Calculated properties

In experiments on TaV2 (Fd-3m), the Poisson's ratio is 0.375 (300 K, resonant ultrasound spectroscopy) and the Debye temperature is 295 K (polycrystal, from elastic constants, resonant ultrasound spectroscopy).
Task: estimate the vdW-DF2 result for C15 TaV₂.
Answer: ν_VRH 0.391, longitudinal wave velocity of the polycrystalline aggregate 4.924 km s⁻¹, transverse elastic wave velocity in the polycrystal 2.086 km s⁻¹ and Debye temperature from elastic constants 279.4 K